RbNaSn₂Sb₂ [P3m1, no. 156] (temperature: 600, bands: hse06, carriers: electrons, doping: 19) was studied in perturbation theory (r2SCAN), where its optical dielectric constant (AMSET input) equals 10.8.
Measurements on Cu2FeGeS4 (I-42m) find a density of 4.26 g/cm³ (tetragonal, X-ray density). Within r2SCAN+U, Cu2FeGeS4 [I-42m] is found to have a D_calc of 4.27 g/cm^3.
CuCd2InS4 [I-4] was studied in r2SCAN+rVV10, where its net magnetic moment μ equals 0.00 μB per atom.
MnFe [Pm3̄m, no. 221] (double counting: fixed, bands: r2scan, kelvin: 600) was studied in r2SCAN+DMFT at 600 K with a fixed double counting, where its change in resistivity ρ on lowering the assumed scattering rate from Γ to Γ/10 equals 5 %, its DMFT-calculated S²/ρ in the PM phase at 600 K equals 0.0 μW/(cm K²) and its electronic contribution to the thermal conductivity of the paramagnetic phase at 600 K (DMFT) equals 15.0 W m-1 K-1.
Within a fit to the RPA's screening (on r2SCAN's bands), inverse perovskite LiSrH₃ [Pm3̄m, no. 221] is found to have an inverse screening radius of 1.24 Å⁻¹.
La₃BiS₆ [Pmn2₁, no. 31] was studied in r²SCAN, where its volume equals 25.0 A^3/atom.
Within HSE06, Th₂Ge₂NbN₇ [P4̄2₁m, no. 113] is found to have a volume of 14.3 A^3/atom.
Within r²SCAN, HgV₂O₆ [Cmce, no. 64] is found to have an ε_elec from r2SCAN of 4.77.
TaW₃N [P4/nmm, no. 129] (spin-orbit: if heavy) was studied in Ziman's formula (on r2SCAN's electron-phonon coupling, with PBEsol's spin-orbit correction), where its d ln ρe-ph/dT at room temperature (r2SCAN, SOC-corrected where applicable) equals 0.376 % per K.
Experimentally, FeAsO4 (P21/c) has a formation enthalpy of -899 kJ/mol (298.15 K, calorimetry). FeAsO₄ [P2/c, no. 13] was studied in r2SCAN+U, where its formation energy from the elements equals -1.51 eV atom⁻¹.
Mn₇Co [Im3̄m, no. 229] was studied in r²SCAN, where its modulus of rigidity (G) equals 58 GPa and its Young's modulus equals 143 GPa.
Within r²SCAN, MgHfPt₂Sb₂ [I4̄2d, no. 122] is found to have a formation energy from the elements of -0.96 eV atom⁻¹.
Within r²SCAN, the (110) face of AlTaO₄ [I4₁md, no. 109] is found to have a surface energy σ of 1.32 J m⁻².
BiTiVO6 [P21212] was studied in r²SCAN, where its computed band gap Eg equals 2.84 eV.
Within r2SCAN+rVV10 with independent particles and HSE06's gap, where absorption reaches 1 per μm, Mg₂Zn₅Al₂O₁₄H₁₄Br₄Cl₂F₄ [P1, no. 1] (remark: 0.44 eV above the gap) is found to have a photon energy at α = 1 × 10⁴ cm⁻¹ of 3.77 eV.
Ti₄Be₅Si₃ [Pm, no. 6] (spin-orbit: if heavy) was studied in phonons alone in r2SCAN, at 300 K, where its phonon contribution to the electrical resistivity at room temperature equals 32.94 micro-ohm cm and its electronic mean free path ℓ at room temperature from r²SCAN, with any spin–orbit coupling correction included equals 5.6 nm.
CaThV₂O₈ [I4̄, no. 82] (temperature: 300) was studied in Boltzmann equation in r2SCAN+U, where its average lattice thermal conductivity at room temperature (r2SCAN+U) equals 2.56 W m-1 K-1, its minimum over directions of the lattice thermal conductivity κl at room temperature from Boltzmann transport using r2SCAN with a Hubbard U correction equals 2.30 W m-1 K-1, its ratio of maximum to minimum directional lattice thermal conductivity at room temperature from the Boltzmann transport equation with r2SCAN+U equals 1.17 and its mean relative phonon linewidth at room temperature (r2SCAN+U) equals 2.1 %.
Within HSE06, of the electrons alone, at long wavelengths, SrLaZrTaO₄N₂ [P2₁, no. 4] is found to have a birefringence of 0.116 and a refractive index of 2.359.
LiTl2FeF6 [Fm-3m] was studied in HSE06, where its computed band gap Eg equals 3.46 eV.
Within r²SCAN, Sc₂Cu₂Si₃ [Cmcm, no. 63] is found to have a net magnetic moment μ of 0.00 μB per atom.
The (0001) face of In₂TeO₆ [P312, no. 149] was studied in r²SCAN, where its surface energy σ equals 0.94 J m⁻².
zircon-type YAsO₄ was studied in r2SCAN, from the elastic constants, where its polycrystalline longitudinal sound velocity equals 6.76 km s⁻¹, its polycrystalline shear wave velocity vs equals 3.52 km s⁻¹ and its Debye characteristic temperature from elastic data equals 487 K.
Within AMSET without the carriers' screening of phonons (r2SCAN's bands fitted to HSE06's, with spin-orbit coupling), In₃SbTe₃ [Cm, no. 8] (temperature: 600, bands: hse06, carriers: holes, doping: 19) is found to have a Seebeck coefficient calculated with AMSET at 600 K and a hole concentration of 10¹⁹ cm⁻³ of 363 uV/K, an AMSET-calculated p-type power factor maximized over carrier concentration at 600 K of 7.8 μW/(cm K²), an AMSET best-axis power factor S²σ at optimal hole doping at 600 K of 20.0 μW/(cm K²), a best-to-worst-axis S²σ ratio at 600 K from AMSET, at the hole concentration that maximises the best-axis S²σ of 28.8 and a p-type zT_max at 600 K for an assumed κ_lat of 0.38.
Sr₃SnS₄ [R3m, no. 160] was studied in HSE06, where its computed band gap Eg equals 1.62 eV.
Within HSE06, RbK2AgAl4O8 [P212121] is found to have a computed band gap Eg of 4.39 eV.
Within r²SCAN, Li₁₂Ca₂La₂Te₃ [P4/nmm, no. 129] is found to have a 800 nm reflectivity contrast between light polarizations of 4 points.
Pt₅Te₆ [R3̄m, no. 166] was studied in PBEsol, where its square-wire resistivity ρ (w = 8 nm, T = 300 K, SOC included) equals 31.2 micro-ohm cm.
Within r²SCAN, Pb₄Ru₄O₁₃ [F4̄3m, no. 216] is found to have a volume of 13.0 A^3/atom.
LiAu2Sb [Pmmn] was studied in r²SCAN, where its formation energy from the elements equals -0.30 eV atom⁻¹.
zinc-blende BP [F4̄3m, no. 216] (bands: hse06, direction: fastest, kelvin: 300, field: 100, length: 50) was studied in ensemble Monte Carlo (on r2SCAN's valleys corrected by HSE06), where its peak electron drift velocity equals 1.39 10⁷ cm/s, its applied field needed to bring electrons to 90% of their highest drift velocity equals 42 kV/cm, its drop in electron drift velocity from its peak to its value at twice the peak field equals 4 %, its electron drift velocity vd at E = 100 kV/cm equals 1.39 10⁷ cm/s, its average electron energy at 100 kV/cm equals 0.257 eV and its mean electron velocity over the first 50 nm of travel (E = 100 kV/cm) equals 1.68 10⁷ cm/s.
The (112) surface of PaAu2Sn [I4/mmm] was studied in r²SCAN, where its surface energy σ equals 1.02 J m⁻².
Within G0W0 with spin-orbit coupling, Sr₃CaB₈O₁₆ [P1̄, no. 2] is found to have a computed band gap Eg of 8.77 eV.